First-principles data

Task: estimate the PBEsol result for a (100) film of CaCO (about 9 Å thick, with Ge for the outermost C).
Answer: density of states within about 0.2 eV of the Fermi level 0.470 states/eV per atom

Task: estimate the LDA result for tungsten molybdenum sulfide (WMoS₄) (#6).
Answer: theoretical band gap 0.72 eV
When WMoS4 (alloy, P63/mmc) is measured, the band gap is 1.4 eV (photoluminescence at ambient conditions).

Task: estimate the r²SCAN result for Ru9Rh (P-6m2).
Answer: lattice constant a 2.707 Å and lattice constant c 21.39 Å

Q: What does vdW-DF-cx give for a Sn-for-Bi substitution (next to 3 Ag, 1 Cu and 10 Li) in Li-Ag-Cu-Bi compound Li₄AgCuBi₂ (#160) (12.5% Sn)?
A: The density of states within about 0.4 eV of the Fermi level is 0.092 states/eV per atom.

Q: What does HSE06@PBE give for a 2D form of Sb₂Se₂Te (#160) (1 layer) (remark: doubtful)?
A: The ionization potential is 5.58 eV.

Q: What does WC give for the FeB-type LaSi(010) surface (10.0 Å film)?
A: The density of states within about 0.2 eV of the Fermi level is 0.820 states/eV per atom.

Task: estimate the PBE result for the (110) face of tin platinum sulfide (SnPtS₄) (#74) (7.6 Å film).
Answer: electron affinity 5.22 eV

Task: estimate the PBE result for rhombohedral BaTiO₃.
Answer: lattice constant a 5.748 Å, lattice constant c 7.097 Å, density 5.720 g/cm³, mean distance to the nearest neighbour 2.058 Å and mean distance from Ba to its 12 nearest neighbours 2.885 Å
Measurements on it find a = 5.655, c = 6.955 Å (diffraction). Measurements on BaTiO3 (tetragonal, P4mm) find a density of 6.02 g/cm³ (calculated from crystal structure).

Task: estimate the PBE result for the (010) surface of CSi4 (C2/m) (3.5 Å film).
Answer: work function 4.45 eV

Q: What does HSE06@PBE give for a 2D form of Ge₂NCl (#31) (2 layers)?
A: The ionization potential is 5.72 eV.

Task: estimate the r²SCAN result for the SiSn(0001) surface (#187) (20.9 Å film, hydrogen-capped).
Answer: ionization potential 4.45 eV

Task: estimate the PBE result for marcasite-type NiSb₂.
Answer: formation energy -0.20 eV/atom
As measured, it has a formation enthalpy of -74.1 kJ/mol, or -0.256 eV/atom (ε).

Q: What does PBEsol give for cadmium mercury zinc telluride (CdHgZnTe₃) (#44)?
A: The lattice constant a is 4.488 Å, the lattice constant b is 4.496 Å, the lattice constant c is 19.16 Å, the density is 6.537 g/cm³, the mean distance to the nearest neighbour is 2.731 Å and the shortest distance between two atoms is 2.658 Å.

Q: What does PBEsol give for the (110) face of roquesite (CuInS₂) (5.9 Å film)?
A: The ionization potential is 5.11 eV.
Experimentally, CuInS2 (I-42d) has an ionisation energy of 5.05 eV.

Task: estimate the PBE result for a S-for-As substitution (site 4 of 5) in Al₇P₂As₅ (#160) (1 in 15) (remark: doubtful).
Answer: net spin moment of the cell 0.101 μB and largest spin moment on one atom 0.004 μB

Task: estimate the PBE result for the (001) surface of HfGeO4 (I41/a) (5.3 Å film).
Answer: electron affinity 4.11 eV

Task: estimate the PET-MAD-S 1.6 (machine-learned potential) result for the Ag-Pd-Sn compound Ag₂PdSn (#59).
Answer: shear modulus (Hill average) 23.48 GPa and Young's modulus (Hill average) 65.10 GPa

Task: estimate the LDA result for a (001) film of AlN (about 10 Å thick).
Answer: ionization potential 4.95 eV

Q: What does PBEsol give for Zn substituting for B in BSb (F-43m) (1 in 27)?
A: The lattice constant a is 5.262 Å, the mean distance from the doped site to its 4 nearest neighbours is 2.442 Å and the change in volume per atom is 1.665 %.

Q: What does LAK give for a 2D form of SnSb₂Te₄ (#166) (2 layers)?
A: The ionization potential is 4.64 eV.

Task: estimate the r²SCAN result for a 2D form of Sb₂Se₃ (#62) (1 layer).
Answer: theoretical band gap 1.05 eV
Experimentally, bulk Sb2Se3 (Pnma) has a band gap of 1.18 eV (298 K).

Task: estimate the AM05 result for lead iron tantalum oxide (Pb₂FeTaO₆) (#225) (remark: not the ground state).
Answer: largest spin moment on one atom 4.023 μB
In experiments on Pb2FeTaO6 (alloy, R3m), the ordered moment is 3.08 μB (for Fe, 10 K, neutron powder diffraction).

Task: estimate the r²SCAN result for a neutral F interstitial in MgZnSi2O6 (R3) (40-atom cell) (remark: doubtful).
Answer: theoretical widest gap near the Fermi level 2.285 eV

Q: What does Buckingham (force field) give for the (010) face of titanium oxide (TiO₂) (#62) (3.7 Å film)?
A: The surface energy is 0.83 J/m2.
In experiments on TiO2 (rutile, P42/mnm), the mean surface energy is 2.2 J/m² (anhydrous surface).